Computed values

According to r2SCAN+rVV10, against HSE06's band edges, an interstitial H atom (H_i) in Al5C3N [P6_3/mmc, No. 194] has a depth of the donor charge transition level from the CBM of 0.66 eV, an acceptor level above the VBM of 1.65 eV, a depth ΔE of the deepest defect level from the closer of E_c and E_v of 0.66 eV and a defect formation energy of interstitial hydrogen in the +1 charge state for E_F at the top of the valence band of -0.09 eV.

According to r2SCAN+rVV10, the (0001) surface of Pt2Te3S [P-3m1] has a work function of 4.41 eV.

According to r2SCAN+U, TlMnF3 [Pm-3m] has a maximum atomic magnetic moment μ_max of 4.26 Bohr magnetons, a μ_0M of 0.00 T and a magnetic energy difference ΔE = E_other − E_FM (lowest-energy other order) of -26 meV per magnetic atom. When it is measured, the ordered moment is 4.9 μB (for Mn, neutron powder diffraction).

At the r2SCAN+rVV10, with faces that a learned potential relaxed and DFT didn't level, AgAsCu2Se4 [I-42m, No. 121] shows an E_f (5 nm NP, from slabs relaxed by MLIP, not DFT) of -0.068 eV per atom.

According to r²SCAN, InLaNi [P-62m, No. 189] has a mass density of 7.74 g cm⁻³, a decomposition energy (negative if stable) of 41 meV/atom, an E_coh of 4.16 eV per atom and a density of states at the Fermi level of 0.94 per eV per atom.

According to r2SCAN0, Al7F24Pt [C2/m, No. 12] (remark: the magnetic order is undecided) has a maximum atomic magnetic moment μ_max of 0.58 Bohr magnetons, a μ_0M of 0.03 T and a magnetic energy difference ΔE = E_other − E_FM (lowest-energy other order) of 0.0 meV per magnetic atom.

At the r²SCAN level, the (010) surface of BiSbO3 [Pna21] shows a surface energy of 0.37 J m⁻².

According to r2SCAN+rVV10, Na4Ag2SnCl8 [I4/mmm] has a calculated minimum vertical gap between the valence and conduction bands of 2.41 eV.

At the r²SCAN level, N8Ti6W [Fm-3m, No. 225] shows a formation energy from the elements of -1.60 eV per atom.

According to r²SCAN, K2ZnTe2 [Ibam] has a net spin moment of 0.00 μB per atom.

According to r²SCAN, CaW3N6 [P63/mcm] (remark: the magnetic order is undecided) has a maximum atomic magnetic moment μ_max of 0.11 Bohr magnetons, a μ_0M of 0.13 T, an absolute DOS spin polarization at E_F of 36 % and a magnetic energy difference ΔE = E_other − E_FM (lowest-energy other order) of 2 meV per magnetic atom.

According to r2SCAN+U, LiCrSiO4 [P4122] has a compression modulus of 185 GPa.

According to r2SCAN+rVV10, In2SeTe2 [Imm2, No. 44] (remark: with most of the surface rearranged) has a weighted surface energy γ̄ (Wulff shape) of 0.43 J m⁻² and a flatness of the equilibrium crystal shape of 1.11.

At the HSE06 level, Ba2C3 [C2/m, No. 12] shows a calculated bandgap energy of 0.79 eV.

According to r²SCAN, Cu2KNa2Ni4Sn6Zr5 [P3m1, No. 156] has a mass density of 5.70 g cm⁻³, a decomposition energy (negative if stable) of 53 meV/atom, an E_coh of 4.39 eV per atom and a density of states at the Fermi level of 0.15 per eV per atom.

At the r²SCAN level, Lu2O7Sc3 [Cm, No. 8] shows a net spin moment of 0.00 μB per atom.

According to r2SCAN+rVV10, S39Si20 [P1, No. 1] has a rigidity modulus of 23 GPa and a Young's modulus (Y) of 56 GPa.

According to r²SCAN, the (111) surface of BNi2 [Fm-3m, No. 225] has a r2SCAN molecular adsorption energy of CH4 of -0.09 eV.

According to r²SCAN, KLiPb5Rh2 [I4/mcm, No. 140] has a net spin moment of 0.00 μB per atom.

At the r2SCAN+rVV10 level, the (110) surface of ordered Hg0.5Cd0.5Te [I-42d, No. 122] shows an E_vac − E_VBM of 5.28 eV.

At the HSE06 level, AuCs5I4 [C2/m, No. 12] shows a calculated minimum vertical gap between the valence and conduction bands of 3.96 eV.

According to r²SCAN, Cs2Ba4Ag2Au21 [C2/m] has a cell volume per atom of 24.7 Å^3/atom.

According to r2SCAN+U, As7Cr8O48PaSn7Ti [P1, No. 1] has a mass density of 6.17 g cm⁻³ and a decomposition energy (negative if stable) of 44 meV/atom.

At the r²SCAN level, As4ClCs3O12Ta2 [P-3, No. 147] shows a compression modulus of 20 GPa.

According to r²SCAN, an interstitial H atom (H_i) in Ga3Ge4Pt4 [R-3m, No. 166] has a change in total magnetization of the cell upon insertion of one H atom of 0.00 Bohr magnetons.

At the r2SCAN+U+rVV10 level, Co3Ge2O5Cl4 [Cm] (remark: the magnetic order is undecided) shows a net spin moment of 0.64 μB per atom.

At the r2SCANh level, AsMg3N [Imma, No. 74] shows a calculated minimum vertical gap between the valence and conduction bands of 2.52 eV, a calculated band gap with SOC of 2.45 eV, a mass density of 3.63 g cm⁻³ and a decomposition energy (negative if stable) of -38 meV/atom.

According to HSE06, Al4Sb2Te2Se [Cc] has a calculated minimum vertical gap between the valence and conduction bands of 2.29 eV and a calculated band gap with SOC of 2.09 eV.

According to r²SCAN, Al2BaO4 [P-31m, No. 162] has a calculated bandgap energy of 5.12 eV. When Al2BaO4 (P63) is measured, the band gap is 5.8 eV (approximate).

According to r²SCAN, an isolated Cu impurity in Co4Fe7V [Immm, No. 71] has an enthalpy of solution of Cu of 0.61 eV, an E_sol(Cu) at the solubility limit of 0.61 eV, a volume change per Cu solute atom of 1.3 Å3 and an excess of the dissolution enthalpy at saturation over its element-referenced value of 0.00 eV.

At the r2SCAN+rVV10 level, Cu3I6Y [Pmn2_1, No. 31] shows a net spin moment of 0.00 μB per atom.

At the r²SCAN level, Cs3Ge4Pt6Sn2 [Fmmm, No. 69] shows a compression modulus of 36 GPa.